Calculations on sodium lanthanum yttrium sulfide (Na$_{2}$LaYS$_{4}$) (No. 10) with r²SCAN yield a formation energy of -2.1 eV atom⁻¹. In experiments on NbNi3 (Pmmn), the formation enthalpy is -0.3296 eV/atom (powder, calorimetry). With r²SCAN, we obtain for intermetallic NbNi$_{3}$ (No. 166) a formation energy of -0.2 eV atom⁻¹.